Relaxed structures from a DFT study of Mn on Bi's site in Bi2Se3 (R-3m)

They can include metastable forms and reference structures, such as a clean host or a free molecule. Learned potentials proposed many of the starting structures, and made any amorphous part.

A periodic cell (Bi19MnSe30, charge +1, net moment 3 μB), relaxed in HSE06 with forces of up to 0.12 eV/Å left:
50
Lattice="-10.3616 3.5894 0 -4.1447 -4.7858 -9.76 -6.217 -5.9823 9.76" pbc="T T T"
Se -4.177 -4.79 -9.727
Bi -12.402 -2.389 -7.786
Bi -8.28 -2.411 -7.801
Se -14.508 -3.579 -6.296
Se -10.342 -3.614 -6.285
Se -6.23 -3.608 -6.277
Se -12.409 0.035 -6.272
Se -16.601 -4.801 -3.419
Se -12.464 -4.794 -3.401
Se -8.292 -4.795 -3.406
Se -14.497 -1.214 -3.426
Se -10.318 -1.223 -3.395
Se -6.225 -1.183 -3.406
Bi -18.667 -5.96 -1.867
Bi -14.528 -5.999 -1.901
Bi -10.372 -5.986 -1.858
Bi -6.233 -5.989 -1.91
Bi -12.441 -2.411 -1.891
Bi -8.315 -2.383 -1.898
Bi -4.145 -2.378 -1.918
Bi -10.344 1.236 -1.882
Se -16.588 -7.157 0.043
Se -12.441 -7.161 0.035
Se -8.296 -7.197 0.023
Se -10.334 -3.585 0.035
Se -8.299 -0.012 0.046
Se -4.161 -0.003 0.016
Se -6.008 -3.7 0.145
Se -12.618 -0.098 0.146
Se -14.488 -3.363 0.165
Mn -14.5 -1.188 1.605
Bi -16.538 -4.767 1.942
Bi -12.446 -4.762 1.935
Bi -8.255 -4.765 1.934
Bi -6.211 -1.254 1.925
Bi -10.399 -1.194 1.932
Bi -2.071 -1.242 1.93
Bi -10.36 -8.362 1.992
Se -5.871 -5.781 3.187
Se -4.147 -2.776 3.185
Se -12.768 -2.2 3.19
Se -14.485 -5.965 3.469
Se -10.332 -5.943 3.488
Se -8.305 -2.394 3.463
Se -8.262 -7.171 6.341
Se -14.563 -3.631 6.366
Se -6.234 -3.586 6.364
Se -10.406 -3.535 6.354
Bi -12.451 -4.789 7.918
Bi -8.288 -4.767 7.894

A periodic cell (Bi19MnSe30, net moment 4 μB), relaxed in HSE06 with forces of up to 0.12 eV/Å left:
50
Lattice="-10.3616 3.5894 0 -4.1447 -4.7858 -9.76 -6.217 -5.9823 9.76" pbc="T T T"
Bi -12.434 -2.388 -7.827
Bi -8.285 -2.401 -7.826
Se -14.521 -3.586 -6.303
Se -10.355 -3.58 -6.309
Se -6.225 -3.584 -6.297
Se -12.408 0.038 -6.323
Se -16.601 -4.805 -3.442
Se -12.455 -4.8 -3.438
Se -8.29 -4.784 -3.415
Se -14.488 -1.215 -3.446
Se -10.316 -1.229 -3.391
Se -6.225 -1.207 -3.418
Bi -18.688 -5.969 -1.886
Bi -14.535 -5.973 -1.903
Bi -10.376 -5.987 -1.901
Bi -6.216 -6.009 -1.922
Bi -12.45 -2.428 -1.903
Bi -8.295 -2.397 -1.882
Bi -4.148 -2.391 -1.923
Bi -10.339 1.218 -1.885
Se -16.59 -7.169 0.009
Se -12.44 -7.18 -0.002
Se -8.291 -7.188 -0.007
Se -10.336 -3.598 0.016
Se -14.498 -3.533 0.012
Se -8.321 0.003 0.017
Se -4.164 -0.001 -0.005
Se -6.05 -3.687 0.111
Se -12.645 -0.125 0.159
Mn -14.493 -1.143 1.676
Bi -10.362 -8.364 1.945
Bi -16.522 -4.753 1.888
Bi -12.449 -4.758 1.9
Bi -8.232 -4.768 1.917
Bi -10.406 -1.203 1.929
Bi -6.177 -1.239 1.954
Bi -2.121 -1.239 1.961
Se -5.888 -5.811 3.185
Se -12.708 -2.256 3.21
Se -4.148 -2.522 3.325
Se -14.492 -5.964 3.441
Se -10.341 -5.95 3.445
Se -8.3 -2.4 3.457
Se -8.28 -7.192 6.33
Se -14.578 -3.632 6.344
Se -10.412 -3.593 6.325
Se -6.242 -3.593 6.324
Bi -12.448 -4.797 7.889
Bi -8.31 -4.771 7.853
Se -6.229 -5.974 9.755

A periodic cell (Bi19MnSe30, charge -1, net moment 5 μB), relaxed in HSE06:
50
Lattice="-10.3616 3.5894 0 -4.1447 -4.7858 -9.76 -6.217 -5.9823 9.76" pbc="T T T"
Bi -12.434 -2.398 -7.839
Bi -8.29 -2.389 -7.837
Se -14.521 -3.595 -6.319
Se -10.352 -3.584 -6.321
Se -6.233 -3.588 -6.322
Se -12.429 0.018 -6.32
Se -16.586 -4.791 -3.432
Se -12.455 -4.794 -3.43
Se -8.294 -4.79 -3.424
Se -14.517 -1.208 -3.445
Se -10.345 -1.221 -3.406
Se -6.221 -1.21 -3.428
Bi -18.676 -5.985 -1.896
Bi -14.527 -5.958 -1.886
Bi -10.373 -5.982 -1.904
Bi -6.215 -5.984 -1.902
Bi -12.439 -2.395 -1.886
Bi -8.271 -2.397 -1.879
Bi -4.144 -2.397 -1.911
Bi -10.381 1.188 -1.876
Se -10.359 -10.761 -0.007
Se -16.594 -7.19 -0.009
Se -12.437 -7.192 -0.012
Se -8.302 -7.187 -0.006
Se -10.368 -3.585 -0.015
Se -14.509 -3.505 0.038
Se -8.292 0.009 -0.012
Se -4.151 0.008 -0.005
Se -6.122 -3.639 0.059
Se -12.529 -0.058 0.058
Mn -14.499 -1.183 1.793
Bi -10.366 -8.367 1.935
Bi -8.222 -4.802 1.932
Bi -16.553 -4.722 1.927
Bi -12.436 -4.727 1.923
Bi -6.182 -1.254 1.921
Bi -2.117 -1.253 1.918
Bi -10.411 -1.226 1.92
Se -6.078 -5.906 3.305
Se -4.142 -2.523 3.309
Se -12.552 -2.32 3.298
Se -10.35 -5.961 3.444
Se -14.497 -5.947 3.446
Se -8.278 -2.405 3.445
Se -8.293 -7.196 6.323
Se -14.553 -3.61 6.334
Se -10.378 -3.566 6.33
Se -6.228 -3.592 6.317
Bi -8.307 -4.771 7.848
Bi -12.46 -4.774 7.866

A periodic cell (Bi19MnSe30, charge +4), relaxed in HSE06:
50
Lattice="-10.3616 3.5894 0 -4.1447 -4.7858 -9.76 -6.217 -5.9823 9.76" pbc="T T T"
Bi -12.399 -2.486 -7.777
Bi -8.25 -2.485 -7.821
Se -10.325 -3.735 -6.276
Se -14.523 -3.589 -6.306
Se -6.189 -3.63 -6.305
Se -12.381 -0.025 -6.322
Se -16.585 -4.765 -3.487
Se -12.457 -4.788 -3.456
Se -8.251 -4.837 -3.426
Se -10.301 -1.298 -3.408
Se -14.505 -1.197 -3.446
Se -6.194 -1.191 -3.438
Bi -18.632 -5.966 -1.967
Bi -14.492 -5.978 -1.976
Bi -10.36 -6.04 -1.931
Bi -6.235 -6.007 -1.902
Bi -12.457 -2.382 -1.944
Bi -8.314 -2.414 -1.917
Bi -4.1 -2.372 -1.934
Bi -10.37 1.197 -1.856
Se -12.45 -7.164 0.035
Se -8.316 -7.177 -0.018
Se -10.336 -3.635 0.048
Se -12.332 0.014 -0.041
Se -4.14 -0.004 0.018
Se -10.368 3.539 0.023
Se -16.584 -7.137 0.075
Se -8.236 -0.055 0.055
Se -5.866 -3.83 0.321
Se -14.506 -3.14 0.367
Bi -2.021 -1.233 1.833
Bi -16.579 -4.933 1.858
Bi -12.56 -4.714 1.943
Bi -8.426 -4.748 1.888
Mn -14.832 -1.321 1.915
Bi -10.463 -1.147 1.878
Bi -10.37 -8.35 1.962
Bi -6.2 -1.375 2.004
Se -4.099 -2.905 3.149
Se -12.856 -2.119 3.148
Se -5.957 -5.811 3.206
Se -14.549 -6.007 3.441
Se -10.382 -5.912 3.458
Se -8.306 -2.409 3.462
Se -8.262 -7.191 6.334
Se -14.443 -3.566 6.281
Se -6.222 -3.65 6.291
Se -10.356 -3.51 6.33
Bi -12.456 -4.803 7.815
Bi -8.286 -4.785 7.909

A periodic cell (Bi19MnSe30, charge +4, net moment 2 μB), relaxed in HSE06 with forces of up to 0.12 eV/Å left:
50
Lattice="-10.3616 3.5894 0 -4.1447 -4.7858 -9.76 -6.217 -5.9823 9.76" pbc="T T T"
Se -4.149 -4.786 -9.725
Bi -12.416 -2.441 -7.761
Bi -8.294 -2.432 -7.787
Se -14.502 -3.617 -6.272
Se -6.231 -3.643 -6.278
Se -12.43 0.011 -6.269
Se -10.345 -3.648 -6.247
Se -16.581 -4.816 -3.468
Se -12.449 -4.811 -3.476
Se -8.287 -4.828 -3.469
Se -14.508 -1.194 -3.471
Se -10.308 -1.237 -3.431
Se -6.206 -1.195 -3.448
Bi -6.222 -5.998 -1.958
Bi -18.65 -5.968 -1.887
Bi -14.511 -6.01 -1.95
Bi -10.361 -6.002 -1.916
Bi -12.431 -2.417 -1.946
Bi -8.301 -2.395 -1.948
Bi -4.139 -2.388 -1.935
Bi -10.352 1.215 -1.88
Se -16.552 -7.152 0.047
Se -12.453 -7.179 0.015
Se -8.323 -7.192 -0.009
Se -10.368 -3.609 -0.006
Se -8.262 -0.033 0.034
Se -4.125 0.001 0.036
Se -12.6 -0.132 0.131
Se -6.016 -3.746 0.152
Se -14.503 -3.384 0.151
Mn -14.494 -1.214 1.598
Bi -16.576 -4.789 1.919
Bi -12.469 -4.765 1.915
Bi -8.282 -4.779 1.931
Bi -2.065 -1.268 1.921
Bi -10.391 -1.215 1.933
Bi -10.366 -8.364 1.989
Bi -6.212 -1.286 1.953
Se -5.948 -5.807 3.187
Se -4.124 -2.781 3.2
Se -12.732 -2.219 3.197
Se -14.533 -5.96 3.465
Se -10.371 -5.939 3.493
Se -8.295 -2.411 3.485
Se -8.268 -7.197 6.328
Se -10.378 -3.553 6.329
Se -6.198 -3.625 6.326
Se -14.546 -3.637 6.353
Bi -12.45 -4.813 7.892
Bi -8.282 -4.786 7.889

A periodic cell (Bi19MnSe30, charge +2), relaxed in HSE06 with forces of up to 0.11 eV/Å left:
50
Lattice="-10.3616 3.5894 0 -4.1447 -4.7858 -9.76 -6.217 -5.9823 9.76" pbc="T T T"
Bi -12.396 -2.394 -7.795
Bi -8.269 -2.416 -7.792
Se -14.531 -3.571 -6.305
Se -10.337 -3.628 -6.29
Se -6.213 -3.61 -6.284
Se -12.389 0.04 -6.28
Se -16.617 -4.774 -3.434
Se -12.451 -4.791 -3.407
Se -8.246 -4.806 -3.413
Se -10.273 -1.255 -3.392
Se -14.459 -1.214 -3.414
Se -6.166 -1.189 -3.431
Bi -14.52 -5.994 -1.915
Bi -10.366 -6 -1.876
Bi -6.221 -5.992 -1.893
Bi -18.665 -5.948 -1.896
Bi -12.435 -2.415 -1.87
Bi -8.272 -2.398 -1.909
Bi -4.128 -2.409 -1.864
Bi -10.331 1.242 -1.922
Se -8.279 -7.185 0.013
Se -16.587 -7.148 0.043
Se -12.437 -7.126 0.028
Se -8.296 -0.006 0.029
Se -4.211 0.003 0.006
Se -0.054 -0.018 0.028
Se -10.297 -3.595 0.051
Se -5.947 -3.756 0.232
Se -14.445 -3.297 0.231
Se -12.692 -0.151 0.197
Mn -14.557 -1.212 1.713
Bi -16.538 -4.79 1.92
Bi -8.27 -4.73 1.948
Bi -6.243 -1.275 1.933
Bi -2.081 -1.261 1.912
Bi -10.455 -1.167 1.924
Bi -10.356 -8.365 1.993
Bi -12.477 -4.71 1.973
Se -5.878 -5.766 3.124
Se -4.175 -2.817 3.131
Se -12.789 -2.149 3.181
Se -14.486 -5.96 3.498
Se -10.292 -5.935 3.502
Se -8.366 -2.384 3.481
Se -14.577 -3.602 6.288
Se -6.251 -3.599 6.346
Se -10.399 -3.532 6.338
Se -8.303 -7.192 6.355
Bi -12.45 -4.79 7.867
Bi -8.297 -4.762 7.904

A periodic cell (Bi19MnSe30, charge -2), relaxed in HSE06 with forces of up to 0.14 eV/Å left:
50
Lattice="-10.3616 3.5894 0 -4.1447 -4.7858 -9.76 -6.217 -5.9823 9.76" pbc="T T T"
Se -4.146 -4.764 -9.729
Bi -12.413 -2.4 -7.814
Bi -8.286 -2.395 -7.823
Se -14.528 -3.599 -6.324
Se -10.341 -3.602 -6.313
Se -6.246 -3.618 -6.309
Se -12.395 0.043 -6.312
Se -16.567 -4.797 -3.381
Se -12.442 -4.803 -3.385
Se -8.301 -4.792 -3.38
Se -14.53 -1.231 -3.397
Se -10.298 -1.204 -3.359
Se -6.24 -1.196 -3.38
Bi -18.681 -5.975 -1.851
Bi -14.519 -5.973 -1.87
Bi -10.366 -5.977 -1.859
Bi -8.277 -2.377 -1.855
Bi -4.151 -2.404 -1.898
Bi -6.206 -5.984 -1.847
Bi -12.431 -2.409 -1.84
Bi -10.371 1.21 -1.848
Se -16.584 -7.176 0.033
Se -12.427 -7.195 0.037
Se -8.314 -7.203 0.018
Se -10.374 -3.583 0.011
Se -8.281 0.012 0.012
Se -4.164 0 0.012
Se -6.018 -3.681 0.114
Se -14.48 -3.368 0.119
Se -12.651 -0.121 0.15
Mn -14.518 -1.195 1.641
Bi -16.523 -4.694 1.931
Bi -12.44 -4.698 1.925
Bi -6.17 -1.303 1.919
Bi -2.128 -1.292 1.922
Bi -10.468 -1.233 1.918
Bi -10.365 -8.352 1.975
Bi -8.177 -4.799 1.962
Se -5.834 -5.761 3.147
Se -12.788 -2.198 3.135
Se -4.153 -2.771 3.151
Se -14.498 -5.929 3.443
Se -8.301 -2.425 3.432
Se -10.326 -5.923 3.475
Se -8.256 -7.178 6.361
Se -14.579 -3.627 6.386
Se -6.221 -3.59 6.365
Se -10.376 -3.524 6.383
Bi -12.474 -4.776 7.941
Bi -8.291 -4.759 7.902

A periodic cell (Bi19MnSe30, charge -2, net moment 4 μB), relaxed in HSE06:
50
Lattice="-10.3616 3.5894 0 -4.1447 -4.7858 -9.76 -6.217 -5.9823 9.76" pbc="T T T"
Se -4.154 -4.779 -9.741
Bi -12.429 -2.399 -7.825
Bi -8.28 -2.389 -7.822
Se -14.525 -3.6 -6.31
Se -10.36 -3.596 -6.329
Se -6.227 -3.595 -6.323
Se -12.405 0.028 -6.324
Se -16.603 -4.801 -3.391
Se -12.462 -4.8 -3.387
Se -8.289 -4.795 -3.388
Se -14.511 -1.199 -3.408
Se -10.336 -1.205 -3.378
Se -6.198 -1.194 -3.39
Bi -18.678 -5.987 -1.851
Bi -14.536 -5.964 -1.858
Bi -10.375 -5.98 -1.877
Bi -6.214 -5.983 -1.888
Bi -12.438 -2.393 -1.871
Bi -8.268 -2.39 -1.87
Bi -4.135 -2.389 -1.893
Bi -10.383 1.202 -1.854
Se -16.598 -7.187 0.025
Se -12.434 -7.188 0.016
Se -8.297 -7.182 0.012
Se -10.357 -3.578 -0.005
Se -14.492 -3.48 0.049
Se -8.291 0.014 0
Se -4.159 0.01 0.023
Se -6.115 -3.638 0.054
Se -12.526 -0.063 0.068
Mn -14.501 -1.197 1.75
Bi -10.357 -8.372 1.941
Bi -8.216 -4.791 1.942
Bi -16.536 -4.719 1.943
Bi -12.432 -4.723 1.923
Bi -6.186 -1.263 1.928
Bi -2.109 -1.265 1.938
Bi -10.418 -1.222 1.927
Se -6.065 -5.886 3.301
Se -4.155 -2.547 3.303
Se -12.556 -2.313 3.292
Se -14.484 -5.943 3.449
Se -10.34 -5.95 3.435
Se -8.296 -2.402 3.448
Se -8.281 -7.18 6.349
Se -14.546 -3.608 6.372
Se -10.373 -3.562 6.377
Se -6.229 -3.598 6.368
Bi -12.462 -4.769 7.909
Bi -8.298 -4.777 7.888

A periodic cell (Bi19MnSe30, charge +4, net moment 2 μB), relaxed in HSE06:
50
Lattice="-10.3616 3.5894 0 -4.1447 -4.7858 -9.76 -6.217 -5.9823 9.76" pbc="T T T"
Se -4.167 -4.779 -9.719
Bi -12.416 -2.426 -7.759
Bi -8.293 -2.434 -7.783
Se -14.522 -3.608 -6.276
Se -6.228 -3.647 -6.289
Se -12.426 0.031 -6.275
Se -10.357 -3.64 -6.245
Se -16.589 -4.804 -3.459
Se -12.462 -4.816 -3.475
Se -8.3 -4.806 -3.467
Se -14.501 -1.184 -3.475
Se -6.209 -1.173 -3.455
Se -10.312 -1.222 -3.441
Bi -6.227 -5.975 -1.96
Bi -12.437 -2.406 -1.953
Bi -8.299 -2.38 -1.955
Bi -14.523 -5.981 -1.933
Bi -10.372 -5.988 -1.903
Bi -18.648 -5.94 -1.871
Bi -4.139 -2.363 -1.94
Bi -10.345 1.247 -1.916
Se -12.457 -7.16 0.028
Se -8.319 -7.176 -0.003
Se -10.362 -3.598 0.008
Se -8.27 -0.017 0.048
Se -4.14 0.011 0.027
Se -16.571 -7.127 0.07
Se -6.028 -3.72 0.126
Se -14.502 -3.387 0.128
Se -12.609 -0.14 0.108
Mn -14.498 -1.203 1.555
Bi -16.568 -4.771 1.923
Bi -12.471 -4.758 1.927
Bi -8.281 -4.749 1.934
Bi -6.236 -1.265 1.943
Bi -2.062 -1.269 1.916
Bi -10.408 -1.21 1.922
Bi -10.363 -8.351 1.979
Se -5.896 -5.745 3.155
Se -4.139 -2.802 3.167
Se -12.757 -2.196 3.183
Se -14.537 -5.955 3.467
Se -10.367 -5.925 3.49
Se -8.307 -2.393 3.483
Se -8.265 -7.165 6.32
Se -6.204 -3.602 6.339
Se -10.394 -3.534 6.345
Se -14.537 -3.612 6.358
Bi -12.447 -4.81 7.901
Bi -8.287 -4.759 7.902

A periodic cell (Bi19MnSe30, charge +2, net moment 2 μB), relaxed in HSE06:
50
Lattice="-10.3616 3.5894 0 -4.1447 -4.7858 -9.76 -6.217 -5.9823 9.76" pbc="T T T"
Se -4.163 -4.777 -9.738
Bi -12.411 -2.411 -7.785
Bi -8.288 -2.426 -7.794
Se -14.511 -3.592 -6.301
Se -10.341 -3.622 -6.274
Se -6.223 -3.622 -6.284
Se -12.427 0.026 -6.274
Se -14.491 -1.201 -3.461
Se -16.586 -4.806 -3.447
Se -12.444 -4.808 -3.438
Se -8.276 -4.805 -3.448
Se -10.326 -1.226 -3.43
Se -6.232 -1.171 -3.448
Bi -18.657 -5.959 -1.876
Bi -14.522 -5.994 -1.915
Bi -10.364 -5.997 -1.878
Bi -6.225 -5.991 -1.944
Bi -12.438 -2.414 -1.927
Bi -8.308 -2.379 -1.943
Bi -4.146 -2.363 -1.942
Bi -10.355 1.239 -1.901
Se -12.432 -7.156 0.018
Se -8.295 -7.197 0
Se -16.566 -7.137 0.047
Se -10.35 -3.6 0.015
Se -8.302 -0.013 0.025
Se -4.158 0.008 0.004
Se -6.029 -3.716 0.128
Se -14.499 -3.395 0.139
Se -12.633 -0.115 0.114
Mn -14.508 -1.197 1.582
Bi -16.566 -4.773 1.931
Bi -12.46 -4.754 1.928
Bi -8.269 -4.755 1.924
Bi -6.216 -1.252 1.914
Bi -2.072 -1.253 1.912
Bi -10.402 -1.197 1.911
Bi -10.367 -8.355 1.985
Se -5.902 -5.778 3.174
Se -4.145 -2.756 3.176
Se -12.753 -2.208 3.181
Se -8.306 -2.395 3.449
Se -14.517 -5.962 3.468
Se -10.354 -5.932 3.488
Se -8.277 -7.167 6.318
Se -14.57 -3.627 6.347
Se -6.217 -3.599 6.347
Se -10.405 -3.538 6.341
Bi -12.456 -4.797 7.897
Bi -8.289 -4.768 7.887

A periodic cell (Bi19MnSe30, charge -2, net moment 4 μB), relaxed in HSE06:
50
Lattice="-10.3616 3.5894 0 -4.1447 -4.7858 -9.76 -6.217 -5.9823 9.76" pbc="T T T"
Se -4.158 -4.781 -9.746
Bi -12.43 -2.398 -7.839
Bi -8.284 -2.391 -7.846
Se -14.526 -3.597 -6.336
Se -10.352 -3.597 -6.332
Se -6.229 -3.598 -6.336
Se -12.411 0.03 -6.336
Se -16.598 -4.811 -3.414
Se -12.457 -4.808 -3.415
Se -8.289 -4.786 -3.413
Se -14.501 -1.208 -3.43
Se -10.317 -1.21 -3.392
Se -6.214 -1.198 -3.412
Bi -18.683 -5.993 -1.883
Bi -14.533 -5.957 -1.865
Bi -10.374 -5.984 -1.902
Bi -6.217 -5.991 -1.904
Bi -12.43 -2.399 -1.893
Bi -8.269 -2.396 -1.875
Bi -4.138 -2.393 -1.908
Bi -10.375 1.189 -1.852
Se -16.593 -7.184 0.004
Se -12.434 -7.186 -0.004
Se -8.298 -7.185 -0.005
Se -10.351 -3.587 -0.018
Se -14.496 -3.519 0.004
Se -12.546 -0.07 0.047
Se -8.297 0.004 0.004
Se -4.163 -0.001 0.002
Se -6.094 -3.658 0.054
Mn -14.514 -1.139 1.786
Bi -10.36 -8.361 1.931
Bi -8.221 -4.792 1.919
Bi -16.542 -4.711 1.912
Bi -12.44 -4.718 1.899
Bi -6.192 -1.257 1.921
Bi -2.117 -1.258 1.916
Bi -10.425 -1.226 1.909
Se -6.058 -5.882 3.281
Se -4.16 -2.537 3.309
Se -12.599 -2.302 3.262
Se -14.488 -5.95 3.419
Se -10.345 -5.948 3.43
Se -8.305 -2.404 3.435
Se -8.271 -7.192 6.341
Se -10.39 -3.576 6.345
Se -6.235 -3.602 6.339
Se -14.558 -3.617 6.354
Bi -12.459 -4.771 7.878
Bi -8.317 -4.774 7.856

A periodic cell (Bi19MnSe30, charge -1, net moment 5 μB), relaxed in DD-RSH-CAM:
50
Lattice="-10.3616 3.5894 0 -4.1447 -4.7858 -9.76 -6.217 -5.9823 9.76" pbc="T T T"
Bi -12.435 -2.398 -7.833
Bi -8.291 -2.389 -7.831
Se -14.521 -3.594 -6.299
Se -10.352 -3.58 -6.302
Se -6.231 -3.584 -6.305
Se -12.43 0.017 -6.301
Se -16.588 -4.792 -3.453
Se -14.519 -1.209 -3.464
Se -12.455 -4.795 -3.449
Se -8.295 -4.79 -3.442
Se -10.349 -1.221 -3.429
Se -6.22 -1.21 -3.446
Bi -18.675 -5.983 -1.903
Bi -14.528 -5.964 -1.898
Bi -10.372 -5.982 -1.911
Bi -6.216 -5.984 -1.909
Bi -12.44 -2.395 -1.893
Bi -8.276 -2.395 -1.889
Bi -4.144 -2.396 -1.918
Bi -10.379 1.191 -1.888
Se -16.594 -7.19 -0.009
Se -12.437 -7.192 -0.012
Se -8.301 -7.186 -0.006
Se -10.368 -3.585 -0.015
Se -14.509 -3.515 0.033
Se -8.292 0.01 -0.014
Se -4.151 0.007 -0.005
Se -6.133 -3.632 0.054
Se -12.519 -0.052 0.052
Mn -14.499 -1.185 1.804
Bi -10.364 -8.367 1.94
Bi -8.226 -4.804 1.94
Bi -16.556 -4.724 1.934
Bi -12.434 -4.73 1.931
Bi -10.406 -1.227 1.928
Bi -6.182 -1.249 1.929
Bi -2.116 -1.249 1.926
Se -6.098 -5.917 3.338
Se -4.142 -2.5 3.34
Se -12.53 -2.331 3.331
Se -10.352 -5.962 3.463
Se -14.498 -5.947 3.464
Se -8.276 -2.404 3.464
Se -8.293 -7.196 6.302
Se -14.549 -3.607 6.312
Se -10.376 -3.572 6.309
Se -6.227 -3.593 6.298
Bi -8.306 -4.774 7.841
Bi -12.458 -4.775 7.858
Se -6.214 -5.976 9.752

A periodic cell (Bi19MnSe30, charge +4), relaxed in DD-RSH-CAM:
50
Lattice="-10.3616 3.5894 0 -4.1447 -4.7858 -9.76 -6.217 -5.9823 9.76" pbc="T T T"
Bi -12.415 -2.454 -7.773
Bi -8.3 -2.436 -7.78
Se -6.238 -3.663 -6.281
Se -14.525 -3.638 -6.275
Se -12.398 0.024 -6.274
Se -10.35 -3.675 -6.249
Se -16.593 -4.809 -3.477
Se -12.448 -4.82 -3.491
Se -8.283 -4.824 -3.452
Se -14.513 -1.176 -3.485
Se -6.182 -1.187 -3.477
Se -10.29 -1.233 -3.446
Bi -14.516 -6.005 -1.972
Bi -12.409 -2.402 -1.954
Bi -18.645 -5.957 -1.893
Bi -10.38 -6.005 -1.913
Bi -6.215 -5.967 -1.936
Bi -8.267 -2.398 -1.939
Bi -4.131 -2.39 -1.929
Bi -10.353 1.214 -1.897
Se -16.578 -7.165 0.041
Se -12.449 -7.178 0.023
Se -8.296 -7.179 0.015
Se -10.38 -3.596 -0.035
Se -8.249 -0.014 0.026
Se -0.023 -0.022 0.034
Se -6.027 -3.731 0.12
Se -12.585 -0.13 0.099
Se -4.136 0.004 0.052
Se -14.486 -3.285 0.225
Mn -14.536 -1.244 1.636
Bi -8.25 -4.795 1.944
Bi -16.562 -4.743 1.943
Bi -2.073 -1.318 1.899
Bi -10.442 -1.24 1.921
Bi -10.379 -8.379 1.998
Bi -12.465 -4.742 1.952
Bi -6.219 -1.334 1.957
Se -5.976 -5.81 3.201
Se -4.138 -2.867 3.153
Se -12.714 -2.228 3.221
Se -14.518 -5.946 3.491
Se -10.356 -5.943 3.502
Se -8.319 -2.417 3.503
Se -8.264 -7.185 6.311
Se -14.524 -3.613 6.345
Se -6.215 -3.635 6.306
Se -10.37 -3.544 6.311
Bi -12.456 -4.799 7.888
Bi -8.28 -4.771 7.902

A periodic cell (Bi19MnSe30, charge +2), relaxed in DD-RSH-CAM with forces of up to 0.11 eV/Å left:
50
Lattice="-10.3616 3.5894 0 -4.1447 -4.7858 -9.76 -6.217 -5.9823 9.76" pbc="T T T"
Bi -12.447 -2.408 -7.765
Bi -8.313 -2.39 -7.775
Se -6.258 -3.606 -6.257
Se -12.456 0.056 -6.273
Se -14.517 -3.609 -6.24
Se -10.361 -3.613 -6.232
Se -16.567 -4.807 -3.466
Se -12.467 -4.802 -3.47
Se -14.502 -1.203 -3.482
Se -8.282 -4.802 -3.444
Se -10.325 -1.234 -3.398
Se -6.213 -1.195 -3.428
Bi -18.654 -5.985 -1.871
Bi -14.518 -5.993 -1.928
Bi -10.37 -5.998 -1.898
Bi -6.193 -5.976 -1.93
Bi -12.44 -2.412 -1.913
Bi -8.289 -2.406 -1.894
Bi -4.148 -2.381 -1.934
Bi -10.321 1.224 -1.892
Se -10.339 -10.739 0.023
Se -12.461 -7.171 0.008
Se -8.335 -7.188 -0.014
Se -10.364 -3.604 0.005
Se -8.287 0.037 0.036
Se -4.12 0.009 0.042
Se -16.57 -7.141 0.054
Se -6.02 -3.706 0.134
Se -14.52 -3.426 0.134
Se -12.702 -0.181 0.245
Mn -14.48 -1.189 1.658
Bi -16.56 -4.71 1.917
Bi -12.471 -4.717 1.948
Bi -8.218 -4.735 1.933
Bi -10.38 -8.333 1.992
Bi -6.181 -1.266 1.966
Bi -2.118 -1.263 1.978
Bi -10.439 -1.224 1.974
Se -5.843 -5.741 3.155
Se -12.705 -2.237 3.25
Se -4.138 -2.668 3.264
Se -14.554 -5.933 3.48
Se -10.335 -5.915 3.483
Se -8.282 -2.393 3.502
Se -8.27 -7.179 6.326
Se -14.533 -3.659 6.349
Se -10.369 -3.556 6.334
Se -6.191 -3.607 6.317
Bi -12.436 -4.819 7.925
Bi -8.272 -4.777 7.882

A periodic cell (Bi19MnSe30, charge +2, net moment 2 μB), relaxed in DD-RSH-CAM with forces of up to 0.11 eV/Å left:
50
Lattice="-10.3616 3.5894 0 -4.1447 -4.7858 -9.76 -6.217 -5.9823 9.76" pbc="T T T"
Se -4.142 -4.78 -9.747
Bi -12.43 -2.405 -7.82
Bi -8.288 -2.384 -7.814
Se -14.52 -3.59 -6.264
Se -10.354 -3.566 -6.27
Se -6.212 -3.565 -6.272
Se -12.421 0.034 -6.298
Se -16.582 -4.809 -3.46
Se -12.445 -4.783 -3.452
Se -14.475 -1.186 -3.469
Se -8.279 -4.773 -3.446
Se -10.281 -1.205 -3.399
Se -6.199 -1.217 -3.441
Bi -18.676 -5.973 -1.896
Bi -14.513 -5.954 -1.902
Bi -10.374 -5.98 -1.92
Bi -6.213 -5.993 -1.936
Bi -12.423 -2.391 -1.915
Bi -8.241 -2.407 -1.864
Bi -4.14 -2.392 -1.907
Bi -10.37 1.208 -1.861
Se -16.584 -7.193 0.008
Se -12.438 -7.192 0.003
Se -8.282 -7.183 -0.005
Se -10.357 -3.59 0.001
Se -14.497 -3.518 0.031
Se -8.291 0.023 -0.003
Se -4.163 0.022 0.014
Se -6.136 -3.66 0.1
Se -12.557 -0.078 0.122
Mn -14.51 -1.19 1.776
Bi -10.368 -8.365 1.943
Bi -16.561 -4.748 1.919
Bi -8.245 -4.797 1.961
Bi -12.439 -4.72 1.955
Bi -10.407 -1.234 1.973
Bi -6.175 -1.234 2.007
Bi -2.108 -1.245 1.997
Se -6.119 -5.935 3.332
Se -4.148 -2.478 3.41
Se -12.541 -2.324 3.359
Se -10.372 -5.958 3.5
Se -14.509 -5.928 3.48
Se -8.283 -2.416 3.507
Se -8.3 -7.212 6.324
Se -14.581 -3.619 6.334
Se -10.376 -3.577 6.314
Se -6.226 -3.597 6.301
Bi -12.452 -4.78 7.881
Bi -8.312 -4.752 7.856
